Calculated properties

When Al1 Ti5 Zn2 (No. 139) is calculated with DFT (PBEsol), the N(E) within ~0.2 eV of E_F is 1.035 states/eV per atom, the Hill-averaged shear modulus G_H is 58.23 GPa, the VRH Young's modulus is 150.4 GPa, the elastic stiffness coefficient c11 is 174.6 GPa, the elastic stiffness coefficient c12 is 83.45 GPa and the elastic stiffness coefficient c13 is 101.1 GPa.

We ran PET-OMAD-S (machine-learned potential) on Cd1 Cu3 S3 Se1 (No. 25) and found that its Hill-averaged shear modulus G_H is 15.47 GPa, its VRH Young's modulus is 43.59 GPa, its isotropic Poisson ratio (VRH) is 0.409, its v_L (polycrystal) is 4.415 km/s, its v_t (polycrystal) is 1.734 km/s and its Debye temperature Θ_D from the average sound velocity is 218.2 K.

When Co2 Ga1 Hf2 Pt2 Zn1 (No. 115) is calculated with DFT (PBEsol), the N(E) within ~0.2 eV of E_F is 0.648 states/eV per atom, the near-E_F spin polarization is -20.42 % and the maximum site-projected spin moment is 0.974 Bohr magnetons.

When U2RhIn8 (P4/mmm) is calculated with DFT-LDA (remark: not the ground state), the N(E) within ~0.4 eV of E_F is 1.521 states/eV per atom, the near-E_F spin polarization is 58.46 % and the maximum site-projected spin moment is 2.097 Bohr magnetons. Experimentally, U2RhIn8 (P4/mmm) has an ordered moment of 1.7 μB (single crystal, for U, single-crystal neutron diffraction).